Simulation summary

compound	space group	case	theory	remark	result	lab value
MgTe	R-3m	+1% biaxial strain in the (0001) plane	r2SCAN+D3(BJ)	-	mean atomic volume 33.3 Å³ per atom	unstrained MgTe (P63mc): volume 32.42 Å³/atom (diffraction)
Mo8CuAg	P-1	-	HISS	-	mean atomic volume 15.3 Å³ per atom	-
C1 Fe2 Si2 Y2	C2/m	4.5 GPa	DFT-r2SCAN	-	mean density of states in a window of roughly ±0.2 eV centred on EF 0.425 states/eV per atom	-
chalcopyrite AgAlSe2	I-42d	uniaxial [100] strain of -1%	DFT-PBEsol	doubtful	average electronic part of the relative permittivity 7.393; long-wavelength index of refraction (isotropic average) 2.719	unstrained AgAlSe2 (chalcopyrite, I-42d): refractive index 2.47
Co1 Ga2 Se4	I-42m	biaxially strained by +1.5% in the (001) plane	PBEsol+DMFT	-	maximum dynamically screened moment of a d shell in the paramagnetic state 2.833 μB; maximum equal-time d-shell moment 2.873 μB	-
Au4 Rb4 S1 Se2 Te1	Imm2	6 GPa	DFT-PBEsol	-	mean atomic volume 25.8 Å³ per atom	-
Rb2NaHgF6	Fm-3m	-	DFT-r2SCAN	-	theoretical density 4.997 g/cc; average nearest-neighbor distance ⟨dNN⟩ 2.361 Å; length of lattice vector a 8.776 Å; average Hg-site bond length (6 nearest neighbors) 2.169 Å	-
Zn5NiO6	C2/m	+3% shear strain between [100] and [010]	DFT-HSE06	without LO-TO splitting	highest phonon wavenumber at q = 0 (without LO–TO splitting) 543 1/cm	-
As2 Au1 Ti6	P-62m	-	SCAN+rVV10	-	mean atomic volume 16.3 Å³ per atom	-
Ag3 As1 Se4	P-43m	biaxially strained by -2.4% in the (111) plane	HISS	doubtful	calculated minimum vertical band gap 1.160 eV	-
monoclinic HfMo2O8	C2/c	uniaxial [100] strain of +1.5%	DFT-r2SCAN	-	softest optical mode frequency at q = 0 (negative if unstable) 66.44 1/cm	-
C2 Nb4 Sn1 Zn1	P-6m2	-	SevenNet-0 (machine-learned potential)	-	ΔHf -0.44 eV/atom	-
Ag1 Al1 Cu2	P4/mmm	-	DFT-PBEsol	-	elastic tensor component C13 136.2 GPa; elastic tensor component C33 155.0 GPa; elastic tensor component C44 90.96 GPa; Drude plasma energy ħω_p averaged over directions 8.597 eV; ħω_p,ab 8.535 eV; c-axis unscreened plasma energy 8.717 eV	-
AuNi	Pm-3m	-	RPA@PBEsol	doubtful: it includes the strain energy of another functional's geometry	ΔHf 0.09 eV/atom	-
Hf2 Hg1 Pt2 Zn1	C2/m	biaxially strained by +0.8% in the (001) plane	DFT-PBEsol	-	softest optical mode frequency at q = 0 (negative if unstable) 52.66 1/cm	-
Ba3 Sn2 Sr1 Te6	Cm	-	DFT-PBEsol	-	average electronic part of the relative permittivity 9.481; long-wavelength index of refraction (isotropic average) 3.079	-
AlB3N4	P-43m	at 8 GPa	DFT-r2SCAN	-	mean atomic volume 6.8 Å³ per atom	-
ferroelectric LiNbO3	R3c	+0.5% biaxial strain in the (11-20) plane	PET-OMat-S (machine-learned potential)	-	energy difference ΔE with respect to the unstrained lattice 0.321 meV atom⁻¹; ⟨σ∥⟩ (tension positive) 0.997 GPa	-
Ga1 In1 La1 Y1	F-43m	-	DFT (LDA)	-	mean atomic volume 25.1 Å³ per atom	-
Ni1 Y1	Pm-3m	-	MS-B86bl	-	mean atomic volume 19.3 Å³ per atom	Ni1 Y1 (Pnma): volume 20.34 Å³/atom (diffraction)
Ba1 Bi1 O6 Sb1	P312	-	PBEsol+U	-	electron band mass 0.48 m0	-
NaMgP	P4/nmm	-	DFT-PBEsol	-	mean atomic volume 21.1 Å³ per atom	-
Br1 O6 Pd1 Rb1	P312	-	DFT-PBEsol	-	bulk modulus 58 GPa	-
Cr7 Mo1	I4/mmm	-	DFT-HSE06	-	softest optical mode frequency at q = 0 (negative if unstable) 49.05 1/cm	-
Pb1 Se2	Pa-3	biaxially strained by +1.2% in the (111) plane	DFT-PBEsol	-	energy difference ΔE with respect to the unstrained lattice 0.663 meV atom⁻¹; ⟨σ∥⟩ (tension positive) 0.294 GPa	-
Li1 Mg1 Sc4	P-1	-	mBEEF	doubtful: it includes the strain energy of another functional's geometry	formation energy referenced to the Cmcm phases of Sc2Mg and Sc2Li -3.618 meV atom⁻¹	-
La5 Li1 S8	I-4	-	B1WC	-	calculated band-gap energy 2.83 eV	-
MgCdZn4Se4STe	P1	-	SCAN	-	directional harmonic mean hole mass ⟨1/mh*⟩⁻¹ 0.350 m0	-
BaSrCrTaO6	F-43m	-	DFT-HSE06	not the ground state	theoretical density 7.286 g/cc; average nearest-neighbor distance ⟨dNN⟩ 2.151 Å; length of lattice vector a 7.963 Å; average distance between Sr and its 12 nearest neighbours 2.815 Å; average distance between Ba and its 12 nearest neighbours 2.815 Å	-
triclinic CaGe2O5	-	-	DFT-HSE06	-	calculated band-gap energy 4.62 eV	-
Ag2 Mg1 Se4 Si1	I-42m	-	PET-OMAD-S (machine-learned potential)	-	softest optical mode frequency at q = 0 (negative if unstable) 41.94 1/cm	-
Ge1 La1	Pnma	fixed LaSi cell	DFT-PBEsol	-	average nearest-neighbor distance ⟨dNN⟩ 2.844 Å; average Ge-site bond length (2 nearest neighbors) 2.600 Å	-